Calculated properties

Task: estimate the LAK result for M'-yttrium tantalate (No. 13) (remark: doubtful: it includes the strain energy of another functional's geometry).
Answer: E_f -3.7 eV per atom
Experimentally, YTaO4 (P2/c) has a formation enthalpy of -2067 kJ/mol (M' monoclinic, powder, 298 K, oxide melt solution calorimetry with literature oxide enthalpies).

Q: What does MACE-MPA-0 (machine-learned potential) give for Ca2BiI (No. 166)?
A: The single-crystal elastic constant C44 is 9.48 GPa, the polycrystalline Poisson's ratio ν (Hill average) is 0.316, the polycrystalline longitudinal sound velocity is 2.810 km/s, the polycrystalline transverse sound velocity is 1.457 km/s and the Debye temperature from elastic wave velocities is 145.3 K.